First-principles data

| Crystal | Space group | Case | experiment | Method | Calculated band gap [eV] |
|---|---|---|---|---|---|
| orthorhombic Ag5F3I2 | Immm | P = 1.5 GPa | - | PBE+D3(BJ) | 0.0 |
| tetragonal Pb2GaSbO6 | P4/mmm | -2% (100) biaxial strain | - | DFT-PBEsol | 0.8 |
| trigonal ordered Ga0.5Al0.5N | P3m1 | P3m1 ordered phase, 50% dissimilar pairs | - | PBE0@PBE | 4.7 |
| wurtzite SiC | - | +1.5% (0001) biaxial strain | unstrained SiC (2H, P63mc): band gap 3.2 eV | DFT-PBE | 2.4 |
| ScLuAl2O6 | P21/c | at 9 GPa | - | DFT-HSE06 | 5.0 |
| cubic ordered In0.75Ga0.25P | P-43m | - | In0.75Ga0.25P (P63mc): band gap 1.6 eV (nanostructure, 10 K, photoluminescence assigned to band-to-band emission) | HSEsol | 1.6 |
| rutile-type SiO2 | - | - | optical gap 8.75 eV (single crystal, 290 K, optical absorption threshold) | GW (G0W0@PBE) | 7.9 |
| Co2Pd2SiGe | Pm | on the lattice of Co2Ni2SiGe | - | DFT-PBE | 0.0 |